Calculated properties

According to DFT-LDA, Pb4SeSTe2 (P2/m) (remark: doubtful: it includes the strain energy of another functional's geometry) has an alloy formation enthalpy from the R$\bar{3}$m parent compounds Pb$_{2}$SeTe and Pb$_{2}$STe of 2.562 meV/atom.
At the DFT (PBE) level, the (1 0 0) facet of Ag$_{2}$S (Cmcm) (4.6 Å film) shows an ionization energy of 5.6 eV.
According to DFT (r2SCAN), the $\mathrm{V_{P}}$ (q = 0) defect (site 2 of 2) in In$_{4}$P$_{3}$As (I$\bar{4}$2m) (32-atom cell) has an avg. 1NN radial relaxation around the defect (+ outward, − inward) of -0.198 angstrom and a max. displacement of host atoms of 0.211 angstrom.
According to DFT (PBEsol), a freestanding sheet of InGaSe$_{2}$ (R3m) (2 layers) (remark: doubtful) has an ionization energy of 5.8 eV.
At the DFT (PBE) level, the (1 1 0) facet of CuNi (P4/mmm) (7.0 Å film) shows a work function Φ of 4.8 eV.
At the rev-vdW-DF2 level, a freestanding sheet of HfSSe (C2/m) (3 layers) shows a theoretical direct band gap of 0.717 eV.
According to DFT (PBE), the (0001) facet of beta-Ge$_{3}$N$_{4}$ (P6$_{3}$/m) (6.1 Å film) has an ionization energy of 6.2 eV.
At the PBE+rVV10L level, In substituting for Sn in SnGe2Si5 (R3m) (1 in 4) (remark: doubtful) shows a total magnetization of the cell of 0.009 μ_B and a largest local magnetic moment (spin contribution) of 0.001 μ_B.
At the AM05 level, Al substituting for Mg in Mg4SnSiO8 (F-43m) (1 in 8) shows a theoretical widest gap in the density of states around E$_{F}$ of 2.784 eV and a theoretical electronic gap between occupied and empty levels of 0.000 eV.
At the DFT (r2SCAN) level, face-centered cubic Co shows an average volume per atom of 11 Å3/atom. Experimentally, it has a volume of 11.17 Å³/atom (diffraction).
At the r²SCAN+rVV10 level, Cl substituting for S in NaCrS2 (R-3m) (under -3% of biaxial strain in the (0001) plane, 1 in 14) shows a total magnetization of the cell of 22 μ_B and a largest local magnetic moment (spin contribution) of 3.175 μ_B.
According to B3LYP, YScTaNbO$_{8}$ (P2) (remark: doubtful: it includes the strain energy of another functional's geometry) has an alloy formation enthalpy from the P2 parent compounds YScTa$_{2}$O$_{8}$ and YScNb$_{2}$O$_{8}$ of -6.898 meV/atom.
At the DFT (r2SCAN) level, the $\mathrm{V_{N}}$ (q = 0) defect in NbMoN$_{2}$ (P$\bar{6}$m2) (48-atom cell, from the pure elements) shows a formation energy E$_{f}$ of 0.4 eV.
At the PET-OMAD-S (machine-learned potential) level, Ag$_{4}$CaCdN$_{2}$I$_{2}$ (I4/mmm) shows a G$_{VRH}$ of 21.65 GPa, a VRH Young's modulus of 59.36 GPa and a maximum phonon frequency at Γ (simulation cell) of 427.5 1/cm.
According to DFT (r2SCAN), the (1 1 0) facet of MgCrO$_{4}$ (I4$_{1}$/amd) (9.4 Å film) (remark: doubtful) has an ionization energy of 8.0 eV.
According to DFT (r2SCAN), the $\mathrm{Al_{Ga}}$ (q = 0) defect (site 1 of 2) in InGa$_{2}$AlSb$_{4}$ (P1) (32-atom cell) has an avg. 1NN radial relaxation around the defect (+ outward, − inward) of 0.011 angstrom and a max. displacement of host atoms of 0.015 angstrom.